First-principles data

Crystal; Space group; Case; Method; Remark; Calculated band gap [eV]; expt.
BaNi3Ag2; P6/mmm; on the lattice of BaPt3Ag2; DFT-LDA; -; 0.00; -
ZnCd4SeTe4; Imm2; -; LAK; -; 1.29; -
LaNiZnSi; R3m; -; hybrid DFT (HSE06); -; 0.00; -
chalcopyrite AgAlS2; I-42d; +2.4% biaxial strain in the (001) plane; DD-PBE0; -; 3.17; unstrained AgAlS2 (I-42d): band gap 3.13 eV (single crystal, room-temperature gap)
BaS2; Immm; +3.6% biaxial strain in the (010) plane; GAM; -; 1.29; BaS2 (C2/c): band gap 2.72 eV (nanostructure, diffuse reflectance)
In2GaAl2P5; I-4m2; -; DFT (r2SCAN); -; 1.84; -
MgCuZnCdSe4; I-4; at 2 GPa; hybrid DFT (HSE06); -; 0.00; -
half-Heusler TiIrSb; F-43m; -; hybrid DFT (HSE06); -; 1.74; optical gap 2.4 eV (diffuse reflectance)
Ir3P3I5Cl; P31m; -; DFT-LDA; -; 0.00; -
GaSn3C3N; Pm; -; WC; -; 0.51; -
Sr2ZnCdO2S2; Cm; -; hybrid DFT (HSE06); -; 3.29; -
MgAl2GeN4; I-42m; -; DFT (PBEsol); -; 3.30; -
BeAg2GeO4; I-4; -; DFT-LDA; -; 0.48; -
VPtSi; Pnma; -; DFT (r2SCAN); not the ground state; 0.00; -
InGaBP3; P63mc; -3% biaxial strain in the (0001) plane; r2SCAN+rVV10; -; 0.00; -
Cd3HgS4; Cmmm; -; r2SCANh+SOC; doubtful; 0.86; -
SnZnO2; I41/amd; -; DFT-LDA; doubtful: the gap is so narrow that the bands may be crossed or inverted; 0.11; -
MoAl; Cm; on the lattice of VAl; hybrid DFT (HSE06); -; 0.00; -
Si2CN4; Aea2; -; DFT (PBEsol); -; 4.29; -
BaRhO6I; P312; +6.75% shear strain between [11-20] and [0001]; SCAN+rVV10; -; 1.92; -
LaPdSn; P-62m; +4.5% uniaxial strain along [11-20]; hybrid DFT (HSE06); -; 0.00; -
cinnabar (HgS); -; -3% biaxial strain in the (10-10) plane; rev-vdW-DF2; doubtful: two programs disagree under rev-vdW-DF2; 1.16; unstrained HgS (α (cinnabar), P3121): band gap 2.03 eV (298 K, direct)
KTlSi; P-6m2; -; GAM; -; 0.00; -
Zr2RuIn; P4/mmm; on the lattice of Zr2FeIn; AM05; doubtful: it relaxed to a cell whose proportions differ from the given one's by over 8%; 0.00; -
Li4Se3S; P3m1; -; DFT-LDA; doubtful: the gap is so narrow that the bands may be crossed or inverted; 0.12; -
Mg2SiO4; P-3m1; +1% biaxial strain in the (0001) plane; DFT (r2SCAN); -; 5.52; unstrained Mg2SiO4 (forsterite, olivine, Pnma): band gap 8.8 eV (approximate)
TiGe; P21/m; -; HSE12s; -; 0.00; -
PdNiF6; R-3; -; hybrid DFT (HSE06); -; 3.56; -
InSiS3; P-31m; -0.5% biaxial strain in the (0001) plane; DD-r2SCANH; -; 2.79; -
MgHgZn2S4; R3m; -; optB88-vdW; -; 0.92; -
GaAl2PSb2; P3m1; +2.4% biaxial strain in the (0001) plane; hybrid DFT (HSE06); -; 0.18; -
Mg2TaPt3; P4/mmm; -; hybrid DFT (HSE06); -; 0.00; -